Computed values

At the r2SCAN meta-GGA level, the (221) surface of HfOS (P213) shows a surface energy of 1.0 J/m². According to r2SCAN+rVV10, WC-type zirconium monotelluride has a volume of 24 Å³ per atom. As measured, it has a volume of 23.68 Å³/atom (diffraction). According to r2SCAN meta-GGA, Ba2ZnTeO6 (Fm-3m) has a density of 6.92 g/cm³, an energy above competing phases of -42 meV/atom and a cohesive energy of 4.69 eV/atom. According to r2SCAN meta-GGA, Pr$_2$MgFeO$_6$ (praseodymium magnesium iron oxide) (C2/m) has a shear modulus of 70 GPa and a Young's modulus of 182 GPa. At the DFT (PBEsol) level, the (221) A15 IrMo$_3$ surface shows a surface energy of 3.2 J/m². According to optB86b-vdW, TaTe3 (Cmcm) has a density of 8.83 g/cm³, an energy above competing phases of 1 meV/atom and a states at Fermi level of 0.47 per eV per atom. According to DFT (PBEsol), the Ti-Ni compound Ti$_3$Ni$_{13}$ (P4/mmm) has a volume of 11 Å³ per atom. According to r2SCAN+U+rVV10, trilithium arsenide (P6$_3$/mmc) has a magnetic moment of 0.0 μB per atom. At the r2SCAN meta-GGA level, the (11$\bar{1}$) CrBaTeO$_6$ surface (C2) (remark: may be polar) shows a surface energy of 0.6 J/m². At the r2SCAN meta-GGA level, SnSiO$_4$ (P3$_1$21) shows a formation energy of -2.2 eV per atom. At the r2SCAN meta-GGA level, Li$_2$SrNb$_2$O$_7$ (lithium strontium niobium oxide) (Cmcm) shows a highest vibration at Γ, without the longitudinal shift of 886 cm⁻¹. At the r2SCAN meta-GGA level, Bi$_2$MgSnO$_6$ (bismuth magnesium tin oxide) (R3) shows a magnetic moment of 0.0 μB per atom. At the r2SCAN meta-GGA level, Nb$_3$Re$_2$C (niobium rhenium carbide) (P4$_1$32) shows a formation energy of -0.3 eV per atom. According to r2SCAN, with independent particles, Cu$_2$HgSnS$_4$ (copper mercury tin sulfide) (I$\bar{4}$2m) has a film's extinction coefficient k at 365 nm of 0.75 and a film's refractive index n at 365 nm of 2.92. According to r2SCAN+rVV10, the (011) surface of BaGa2Se4 (Cccm) has an ionization energy of 6.1 eV. At the r2SCAN meta-GGA level, V$_3$O$_2$Te$_4$ (C2/m) shows a density of 5.07 g/cm³, an energy above competing phases of 173 meV/atom, a cohesive energy of 4.30 eV/atom and a states at Fermi level of 0.42 per eV per atom.